{"formula": "MgZnO2", "sg": "P3m1", "xc": "PBE", "calculated minimum direct band gap [eV]": 1.717, "measured": "MgZnO2 (alloy, P63mc): band gap 4.5 eV (film)"}
{"formula": "ordered Ge0.5Si2.5N4", "sg": "#6", "case": "uniaxially strained by -3% along [010]", "xc": "PBE+D3", "calculated minimum direct band gap [eV]": 4.116}
{"formula": "cubic AlP", "case": "uniaxially strained by +1.5% along [001]", "xc": "HSE06", "calculated minimum direct band gap [eV]": 4.257, "measured": "unstrained AlP (F-43m): smallest direct gap 3.6 eV (298 K)"}
{"formula": "CdGeO2", "sg": "#129", "xc": "HSEsol", "calculated minimum direct band gap [eV]": 2.471}
{"formula": "HfZrCl8", "sg": "P2", "case": "+1.5% shear strain between [100] and [010]", "xc": "LDA", "calculated minimum direct band gap [eV]": 3.407}
{"formula": "ordered Ge0.5Si0.5O2", "sg": "#5", "case": "under biaxial strain of +3% in the (010) plane, other dimensions fixed", "xc": "HSE06", "calculated minimum direct band gap [eV]": 5.389}
{"formula": "Cs2Pb2Cl3Br3", "sg": "P-4m2", "xc": "HSE06@PBE", "calculated minimum direct band gap [eV]": 2.510, "measured": "CsPbBr1.5Cl1.5 (alloy, Pnma): band gap 2.72 eV"}
{"formula": "TiZnO2Cl2", "sg": "#25", "xc": "GW (G0W0 from PBE)", "calculated minimum direct band gap [eV]": 4.475}
{"formula": "ordered Al0.5Ga0.5N", "sg": "#156", "xc": "GW (G0W0 from PBE)", "calculated minimum direct band gap [eV]": 4.323}
{"formula": "TiSnPb2O6", "sg": "#99", "case": "starting from the P4mm structure", "xc": "PBE", "calculated minimum direct band gap [eV]": 2.281}
{"formula": "AlGa2N3", "sg": "#146", "case": "+2.4% (0001) biaxial strain", "xc": "vdW-DF2", "calculated minimum direct band gap [eV]": 2.246, "measured": "AlGa2N3 (alloy, P63mc): band gap 4.09 eV (film, photoluminescence peak)"}
{"formula": "ordered LiBr0.5I0.5", "sg": "#160", "xc": "PBEsol", "calculated minimum direct band gap [eV]": 3.929}